Compound  Space group  experiment  Theory  Remark  Volume [Å³ per atom]
Mg2Ca4Te5S  C2/m  -  PBEsol  -  28.0
RuHfK2O6  Fm-3m  -  TM  doubtful  12.7
L12 Ir3Zr  Pm-3m  volume = 15.33 Å³/atom (diffraction)  r2SCAN  -  15.5
CoMn2CrTa2  C2/m  -  SevenNet-0 (machine-learned potential)  -  13.2